Computed values

According to PET-OMat-S (machine-learned potential), Ba2PbSnSe3S (space group #6) has a V/N of 33 Å^3/atom.
According to PET-MAD-S 1.6 (machine-learned potential), In3GaAlP5 (space group R3m) has a lowest zone-center optical phonon frequency (negative if imaginary) of 43.17 cm-1.
According to optB86b-vdW, Sr2CrO2Cl2 (space group #139) (fixed Sr2CoO2Cl2 cell) has a magnetic moment per atom of 0.6 μB per atom.
At the PET-OMat-S+D3(BJ) (machine-learned potential) level, Cu2CdTiS2Se2 (space group #42) (remark: without LO-TO splitting) shows a maximum zone-center phonon frequency (no LO-TO splitting) of 407 cm-1.
At the GW (G0W0 from r²SCAN) level, TiO2 (space group I4/m) (on the lattice of GeO2) shows a calculated minimum direct energy gap of 4.713 eV. Measurements on unstrained TiO2 (anatase, I41/amd) find a smallest direct gap of 3.5 eV.
At the DFT (LDA) level, Cs2Ag2SeTe (space group #187) (fixed Rb2Ag2SeTe cell) shows a calculated minimum direct energy gap of 0.220 eV.
At the hybrid DFT (HSE06) level, Ga2SiSe (space group #122) (under biaxial strain of +1% in the (100) plane) shows a calculated band gap of 1.7 eV.
According to DFT (LDA), intermetallic CdPbBi2 (space group #122) has a density of states within about 0.2 eV of the Fermi energy of 0.228 states/eV per atom.
According to DFT (LDA), Mo2Si3C5 (space group #160) (under biaxial strain of +2% in the (0001) plane) has a density of states within about 0.2 eV of the Fermi energy of 0.340 states/eV per atom, a strain energy Es of 11.78 meV/atom and an average in-plane normal stress (+ tensile, − compressive) of 8.381 GPa.
At the PET-MAD-S 1.6 (machine-learned potential) level, Zn4SSe2Te (space group #115) shows a V/N of 23 Å^3/atom.
At the HISS level, Au3NbSe2STe (space group #8) shows an incompressibility of 33 GPa.
At the r²SCAN+D3(BJ) level, potassium niobium oxide (space group #148) shows a formation energy of -2.8 eV/atom. Measurements on KNbO3 (orthorhombic perovskite, Amm2) find a formation enthalpy of -1336 kJ/mol (powder, 298 K, oxide melt solution calorimetry with thermochemical cycle).